DFT results

Crystal, Space group, Case, Method, Calculated electronic band gap [eV], expt.
Cu2Sb-type manganese aluminum germanide(001) slab, -, 5.8 Å thick film, DFT (PBE), 0.00, "bulk MnAlGe (P4/nmm): band gap = 0 eV (metallic, no gap)"
zinc-blende SiGe, F-43m, "(110) surface, 5.9 Å film, hydrogen-capped", PBE0@PBE, 2.82, "Si0.5Ge0.5 (alloy, amorphous): optical gap = 1.45 eV (film, hydrogenated a-Si,Ge:H, about 50 at.% Ge, glow discharge, Tauc plot)"
niobium disilicide, -, "slab model of the (0001) surface, about 13 Å thick, with tantalum in place of the outermost niobium", vdW-DF2, 0.00, -
rutile hafnium dioxide(001) slab, -, 9.7 Å thick film, HSE06@PBE, 5.50, bulk HfO2 (phase not stated): band gap = 5.9 eV